Calculated properties

Q: What does PET-OMAD-S (machine-learned potential) give for TaHfCN (space group R3m)?
A: The V/N is 11.2 Å^3/atom.

Task: estimate the r²SCAN+D3(BJ)-ATM result for Sc2AlF9 (space group P-3m1) ((0001) biaxial strain, ε = -0.8%).
Answer: V/N 14.5 Å^3/atom

Q: What does DFT (LDA) give for CsClF6 (space group R-3m) (uniaxially strained by -1% along [11-20])?
A: The V/N is 15.9 Å^3/atom.

Q: What does DFT-r2SCAN give for Sn7SSe5Te (space group R3m)?
A: The V/N is 28.2 Å^3/atom.

Q: What does DFT-r2SCAN give for NaGaSi (space group P63/mmc)?
A: The V/N is 22.6 Å^3/atom.

Q: What does DFT-PBEsol give for EuSb2O4I (space group P4/mmm)?
A: The V/N is 17.2 Å^3/atom.

Task: estimate the DFT (LDA) result for ordered ZnSe0.5Te0.5 (space group P-4m2) (uniaxially strained by +1% along [001]).
Answer: V/N 24.1 Å^3/atom

Task: estimate the r²SCAN+SOC result for KAgSe (space group Cmcm).
Answer: V/N 29.3 Å^3/atom
Experiment gives KAgSe (P4/nmm) a volume of 25.84 Å³/atom (diffraction).

Q: What does DFT-r2SCAN give for Hf4W (space group I4/m)?
A: The V/N is 20.9 Å^3/atom.

Q: What does PET-MAD-S 1.6 (machine-learned potential) give for Li3TaO4 (lithium orthotantalate) (space group C2/m) ((001) biaxial strain, ε = -3%)?
A: The V/N is 8.9 Å^3/atom.
In experiments on unstrained Li3TaO4 (C2/c), the volume is 9.43 Å³/atom (293 K, diffraction).

Task: estimate the BEEF-vdW result for Ag2CuGeTe4 (space group I-42m).
Answer: V/N 31.1 Å^3/atom

Q: What does r²SCAN+rVV10 give for CoInSi (space group P21/m) ((010) biaxial strain, ε = +2%)?
A: The V/N is 15.5 Å^3/atom.

Task: estimate the DFT-r2SCAN result for high-pressure clinoenstatite (MgSiO3) (space group C2/c) (-1.5% biaxial strain in the (001) plane).
Answer: V/N 9.9 Å^3/atom
Measurements on unstrained MgSiO3 (Pbca) find a volume of 10.39 Å³/atom (diffraction).

Task: estimate the MS1 result for BaSrPdAg (space group Amm2).
Answer: V/N 31.8 Å^3/atom

Q: What does DFT-r2SCAN give for CaPbSSe (space group R3m)?
A: The V/N is 26.5 Å^3/atom.

Q: What does WC give for zinc-blende boron phosphide (space group F-43m)?
A: The V/N is 11.6 Å^3/atom.
When it is measured, the volume is 11.77 Å³/atom (diffraction).

Task: estimate the PET-OMAD-S (machine-learned potential) result for Au3Ge (space group Pm-3m).
Answer: V/N 17.3 Å^3/atom

Q: What does DFT-r2SCAN give for SiO2 (space group I4/m)?
A: The V/N is 9.4 Å^3/atom.
In experiments on SiO2 (P3121), the volume is 12.56 Å³/atom (diffraction).

Q: What does DFT-r2SCAN give for RuRhGa2 (space group Fm-3m)?
A: The V/N is 13.4 Å^3/atom.

Task: estimate the r²SCAN+SOC result for ordered ZrCu2Si0.5Ge1.5 (space group Amm2).
Answer: V/N 15.1 Å^3/atom

Q: What does DFT-r2SCAN give for TiNbAlN (space group P-6m2)?
A: The V/N is 13.6 Å^3/atom.

Task: estimate the DFT-r2SCAN result for ZnO (space group P3m1) (+1.2% biaxial strain in the (0001) plane).
Answer: V/N 12.0 Å^3/atom
Measurements on unstrained ZnO (P63mc) find a volume of 11.90 Å³/atom (298 K, diffraction).

Q: What does SCAN+rVV10 give for IBr3 (space group P-1) (at a pressure of 1 GPa)?
A: The V/N is 32.1 Å^3/atom.

Q: What does DFT-HSE06 give for Te3SeO8 (space group C2)?
A: The V/N is 15.1 Å^3/atom.
Experimentally, Te3SeO8 (P-1) has a volume of 14.64 Å³/atom (diffraction).